Calculated properties

rVV10 run on 3R-WS2 (R3m), -0.8% uniaxial strain along [1-100] finished: volume = 18.5 Å³ per atom; vs measured: unstrained WS2 (R3m): volume = 17.74 Å³/atom (diffraction)
hybrid DFT (HSE06) run on AgGaS2 (R3m) finished: calculated smallest direct gap = 1.845 eV; vs measured: AgGaS2 (chalcopyrite, I-42d): band gap = 2.55 eV
DFT (LDA) run on Al4BSb5 (R3m, No. 160) finished: volume = 26.2 Å³ per atom
DFT (PBEsol) run on Ba2CrSbO6 (C2/m, No. 12), at the lattice parameters of Sr2CrSbO6 finished: mean distance to the nearest neighbour = 2.121 Å, mean distance from the Ba site to its 12 nearest neighbours = 2.777 Å
hybrid DFT (HSE06) run on Li2MgSnTe4 (P2/m, No. 10) finished: calculated band gap = 0.00 eV
r²SCAN0 run on PdSeO3 (P21/m), -2.4% biaxial strain in the (001) plane finished: calculated band gap = 3.67 eV; vs measured: PdSeO3 (P21/m): optical gap = 2.71 eV (nanostructure, 2 layers, UV-vis absorption)
DFT (PBEsol) run on RbHgBiBr5Cl (P1, No. 1) finished: shear modulus (Hill average) = 3.70 GPa, Young's modulus (Hill average) = 9.92 GPa, highest zone-centre vibration of the computed cell = 211.6 cm⁻¹, energy of mixing from RbHgBiBr6 and RbHgBiCl6 in the P312 structure = -1.090 meV/atom, Poisson's ratio (Hill average) = 0.341, longitudinal speed of sound in a polycrystal = 1.826 km/s
DFT (PBEsol) run on Ti6ZnAl (Pm-3, No. 200) finished: lowest optical phonon at the zone centre (negative if imaginary) = 151.8 cm⁻¹, electron-phonon coupling constant λ = 0.213, electrons' mean free path at 300 K = 6.125 nm
DFT (r2SCAN) run on Ta2Nb7 (C2/m, No. 12), +2% (100) biaxial strain, out-of-plane dimension fixed finished: density of states within about 0.2 eV of the Fermi level = 1.456 states/eV per atom, energy relative to the unstrained cell = 16.55 meV/atom, mean in-plane stress, positive in tension = 7.015 GPa
HSEsol run on SrNiZnAl2 (I4mm) finished: calculated band gap = 0.00 eV
DFT (PBEsol) run on Na2LiTlI4 (Cmmm, No. 65), +0.5% isotropic strain within the (010) plane finished: calculated band gap = 2.67 eV
SCAN+rVV10 run on Be2Ge2PBiAs2 (C2, No. 5) (remark: doubtful: the gap is so narrow that the bands may be inverted) finished: electron effective mass = 0.36 electron masses
DFT (PBEsol) run on Sr2AgMg (Amm2) finished: volume = 33.8 Å³ per atom
TASK run on Mn2GeS4 (I-42m, No. 121) finished: largest spin moment on one atom = 4.216 μB; vs measured: Mn2GeS4 (orthorhombic, Pnma): ordered moment = 4.7 μB (for Mn, 4.2 K)
DFT (r2SCAN) run on ScNbO4 (C2/c, No. 15) (remark: doubtful) finished: hole mass (harmonic mean over directions) = 2.539 m_e
MS-B86bl run on CaCrF6 (R-3) (remark: doubtful: it includes the strain energy of another functional's geometry) finished: formation energy = -2.88 eV per atom